Calculated properties

[PBEsol] tetragonal Mg5S4Te (space group I-4m2) (remark: without LO-TO splitting): ω_max(Γ) = 379 cm⁻¹
[HSE06] tetragonal MoRu5Si4 (space group P4/mmm) (remark: without LO-TO splitting): ω_max(Γ) = 480 cm⁻¹
[HSE06] tetragonal Pd2PtCu (space group P4/mmm) (remark: without LO-TO splitting): ω_max(Γ) = 223 cm⁻¹
[PET-OMAD-S (machine-learned potential)] Al3GaPAsSb2 (space group Amm2) (remark: without LO-TO splitting): ω_max(Γ) = 376 cm⁻¹
[PET-OMat-S (machine-learned potential)] trigonal InGa5Sb6 (space group P3m1), -1% biaxial strain parallel to (10-10) (remark: without LO-TO splitting): ω_max(Γ) = 210 cm⁻¹
[HSE06] alpha-germanium monotelluride, under uniaxial strain of +1% in the [1-100] direction (remark: without LO-TO splitting): ω_max(Γ) = 154 cm⁻¹; vs experiment: unstrained GeTe (R3m): highest zone-centre phonon = 123 cm⁻¹ (Raman)
[r2SCAN] trigonal GaAl5N6 (space group P3m1) (remark: without LO-TO splitting): ω_max(Γ) = 880 cm⁻¹
[r2SCAN] polar orthorhombic hafnium dioxide (space group Pca21), under uniaxial strain of -3% in the [010] direction (remark: without LO-TO splitting): ω_max(Γ) = 777 cm⁻¹; vs experiment: unstrained HfO2 (monoclinic, P21/c): highest zone-centre phonon = 774 cm⁻¹ (highest Raman-active mode, Raman spectroscopy)
[PBEsol] monoclinic Cs2Na3LiF6 (space group C2) (remark: without LO-TO splitting): ω_max(Γ) = 386 cm⁻¹
[PET-OMat-S (machine-learned potential)] monoclinic Cs2TlInCl4 (space group P2/m), at the lattice parameters of Cs2TlInBr4 (remark: without LO-TO splitting): ω_max(Γ) = 116 cm⁻¹
[r2SCAN] CsKPdO2 (space group C2/m), on the lattice of KRbPdO2 (remark: without LO-TO splitting): ω_max(Γ) = 536 cm⁻¹
[SevenNet-0 (machine-learned potential)] tetragonal Sc3Ru2Ir (space group P4/mmm) (remark: without LO-TO splitting): ω_max(Γ) = 253 cm⁻¹
[PBEsol] Cu2CaGeTe4 (space group I-42m) (remark: without LO-TO splitting): ω_max(Γ) = 223 cm⁻¹
[MACE-MPA-0 (machine-learned potential)] tetragonal calcium thioaluminate (space group P-42m) (remark: without LO-TO splitting): ω_max(Γ) = 446 cm⁻¹
[r2SCAN+D3(BJ)] rhombohedral Bi2Sb2S3Se3 (space group R3m) (remark: without LO-TO splitting): ω_max(Γ) = 265 cm⁻¹
[r2SCAN] tetragonal ZrAgGe2 (space group P4/nmm) (remark: without LO-TO splitting): ω_max(Γ) = 220 cm⁻¹
[CAM-B3LYP] RbScO2 (space group P63/mmc), -1% uniaxial strain along [1-100] (remark: without LO-TO splitting): ω_max(Γ) = 628 cm⁻¹
[rVV10] trigonal Pb6SSeTe4 (space group P3m1) (remark: without LO-TO splitting): ω_max(Γ) = 181 cm⁻¹
[SevenNet-l3i5 (machine-learned potential)] monoclinic Ca2SnGeSe4 (space group P2/m) (remark: without LO-TO splitting): ω_max(Γ) = 191 cm⁻¹
[PET-OMat-S (machine-learned potential)] NbRuSi (space group P-6m2), +2% biaxial strain in the (10-10) plane (remark: without LO-TO splitting): ω_max(Γ) = 361 cm⁻¹
[PET-MAD-S 1.6 (machine-learned potential)] rhombohedral PbSi3Ge4 (space group R3m), -1.5% biaxial strain parallel to (0001) (remark: without LO-TO splitting): ω_max(Γ) = 400 cm⁻¹
[PET-OMat-S (machine-learned potential)] rhombohedral silver indium telluride (space group R3m) (remark: without LO-TO splitting): ω_max(Γ) = 169 cm⁻¹; vs experiment: AgInTe2 (I-42d): highest zone-centre phonon = 168 cm⁻¹ (far-infrared reflectivity)
[r2SCAN+D4] tetragonal CsKRb2Ag4Te4 (space group I4mm) (remark: without LO-TO splitting): ω_max(Γ) = 132 cm⁻¹
[r2SCAN+D3(BJ)-ATM] tetragonal aluminium phosphide (space group P42/mnm), +1.5% biaxial strain parallel to (100) (remark: without LO-TO splitting): ω_max(Γ) = 461 cm⁻¹
[r2SCAN] wurtzite indium(III) antimonide (remark: without LO-TO splitting): ω_max(Γ) = 175 cm⁻¹; vs experiment: InSb (zinc blende, F-43m): highest zone-centre phonon = 180 cm⁻¹ (Raman spectroscopy)
[HSE06] tetragonal Co2PtAl3 (space group P4/mmm) (remark: without LO-TO splitting): ω_max(Γ) = 412 cm⁻¹
[PBEsol] orthorhombic RuCuO3 (space group Pmmm) (remark: without LO-TO splitting): ω_max(Γ) = 948 cm⁻¹
[r2SCAN+D3(BJ)] trigonal Hf2SnS4Se2 (space group P-3m1), +3.6% shear, axes [0001] and [1-100] (remark: without LO-TO splitting): ω_max(Γ) = 325 cm⁻¹
[r2SCAN] rhombohedral Zn2Mg2SeTe3 (space group R3m), under uniaxial strain of +1% in the [11-20] direction (remark: without LO-TO splitting): ω_max(Γ) = 290 cm⁻¹
[PET-OMat-S (machine-learned potential)] rhombohedral La2Sc2InN5 (space group R3m) (remark: without LO-TO splitting): ω_max(Γ) = 542 cm⁻¹
[r2SCAN] cubic ZrNH (space group F-43m) (remark: without LO-TO splitting): ω_max(Γ) = 1156 cm⁻¹
[PBEsol] hexagonal Rh3Ni (space group P-6m2) (remark: not the ground state; doubtful; without LO-TO splitting): ω_max(Γ) = 272 cm⁻¹